Computed values

| crystal | space group | case | expt. | theory | remark | result |
|---|---|---|---|---|---|---|
| Cr1 Li1 Ni1 O8 P2 | Pmma, No. 51 | - | - | r2SCAN+U | - | calculated bandgap energy 2.2 eV |
| SrPo2O2(BO3)2 | R-3m | - | - | r2SCAN, of the electrons alone, at long wavelengths | - | refractive index anisotropy (Δn) 0.471; RI 2.304 |
| Au1 Li1 | P4/mmm, No. 123 | - | - | PBEsol | - | enthalpy of formation -0.5 eV per atom |
| Ba3 O9 Y4 | R32, No. 155 | - | Ba3 O9 Y4 (R3): band gap 5.59 eV (powder, diffuse reflectance) | DD-r2SCANH with spin-orbit coupling | - | calculated bandgap energy 5.8 eV |
| Be9O6N2 | P63/mmc | - | - | r2SCAN | - | enthalpy of formation -2.4 eV per atom |
| Rb1 Sb1 Sn1 | P6$_3$mc, No. 186 | temperature: 600, bands: hse06, carriers: electrons, doping: 19 | - | r2SCAN's bands fitted to HSE06's (with spin-orbit coupling) | - | E$_g$ used (HSE06+SOC) 0.50 eV |
| Al2 Au1 In1 Li2 Pd2 Ti3 | Imm2, No. 44 | - | - | r2SCAN, on the structure from B3LYP | - | optical relative permittivity at the r²SCAN level 24.27 |
| Ho1 Na1 S2 | R-3m, No. 166 | - | - | r2SCAN+rVV10 | - | ρ 4.77 g/cm³; formation energy with respect to competing phases -158 meV/atom |
| VWO4 | Cmmm | - | - | r2SCAN+U | - | energy change from FM to the most stable non-FM ordering 2 meV per magnetic atom |
| Cl1 In1 | Fm-3m, No. 225 | - | Cl1 In1 (P213): density 4180 kg/m³, or 4.18 g/cm³ (298 K), cohesive energy 2.95 eV per atom | r2SCAN | - | ρ 3.83 g/cm³; formation energy with respect to competing phases 75 meV/atom; E$_{coh}$ 2.74 eV per atom |
| Cr6 Ge4 Ho1 | C2, No. 5 | - | - | r2SCAN | 4f moments left out; the magnetic order is undecided | site magnetic moment (max.) 3.14 Bohr magnetons; μ_0M_s 0.00 T; magnitude of the spin polarisation P at the Fermi energy 0.00 %; energy change from FM to the most stable non-FM ordering -240.4 meV per magnetic atom |
| Ga2 Mg1 N4 Si1 | I-42m, No. 121 | (101) face | - | r2SCAN | - | E$_{surf}$ 2.6 J/m^2 |
| Ir2 Ni2 Ru1 | C2/m, No. 12 | - | - | r2SCAN+rVV10 | - | V/N 13 Å³ per atom |
| Co8 Mn3 Sc1 Si4 | Pm-3m, No. 221 | - | - | r2SCAN | - | bulk modulus 220 GPa |
| Cs1 Ge3 Hf3 O16 Rb2 Ta1 | Cm, No. 8 | - | - | PBE0 | - | enthalpy of formation -2.6 eV per atom |
| La3 S4 | I-43d, No. 220 | - | - | PBEsol with the coupling to phonons | - | electronic heat capacity coefficient γ$_{el}$ 38.44 mJ/(mol K²) |
| GaAlSb2 | P-4m2 | - | - | HSEsol | without LO-TO splitting | highest-frequency Γ mode without LO–TO splitting 339 cm^-1 |
| Si1 Ti1 Zn3 | P4/nmm, No. 129 | spin-orbit: if heavy | - | r2SCAN | - | electron-phonon resistivity at room temperature along the direction of highest conductivity 22.39 μΩ-cm; ratio of the largest to the smallest principal resistivity 1.64; r2SCAN Ziman electron-phonon resistivity at 77 K, SOC-corrected where applicable 3.70 μΩ-cm; temperature coefficient of the phonon-limited resistivity at room temperature (r2SCAN, with any spin-orbit correction) 0.374 % per K; electron Drude lifetime τ$_D$ at room temperature from r2SCAN, with spin–orbit correction if any 12.6 fs; ħω_p (r2SCAN, incl. any SOC correction) 3.89 eV |
| Al2 Li1 N4 Nb1 | Pmn2$_1$, No. 31 | - | - | a switching path (energies and Berry phases in r2SCAN) | - | intrinsic coercive field 18.8 MV/cm |
| Fe3 Zn1 | Fm-3m, No. 225 | - | - | G0W0 from PBEsol | - | electron lifetime at 2 eV (G0W0 on PBEsol) 2.7 fs; inelastic mean free path λ for electrons at 2 eV from one-shot GW with a PBEsol starting point 1.0 nm; inelastic mean free path λ for electrons at 5 eV from one-shot GW with a PBEsol starting point 1.3 nm; inelastic lifetime τ of 2 eV holes from PBEsol-based G0W0 2.7 fs; hole IMFP at 2 eV from PBEsol-based G0W0 0.5 nm; ratio of majority-spin to minority-spin electron inelastic mean free paths at 2 eV (G0W0 on PBEsol) 23.4 |
| B4 S1 Se11 W4 | P-3m1, No. 164 | - | - | r2SCAN+rVV10 | - | G 39 GPa; modulus of elasticity 93 GPa |
| 2H-MoS$_2$ | - | - | - | Meep, on r2SCAN+rVV10 with the gap of HSE06 | - | polarization extinction ratio (PER) of the wire grid at 365 nm 49.8 dB; optical transmission through the wire-grid polarizer (WGP) at 365 nm 60 % |
| SiP | R3m | (0001) surface | - | r2SCAN+rVV10 | - | E$_{surf}$ 0.1 J/m^2 |
| Sr3Ca2YAlSn5O18 | P21 | - | - | HSE06 | - | calculated bandgap energy 4.2 eV |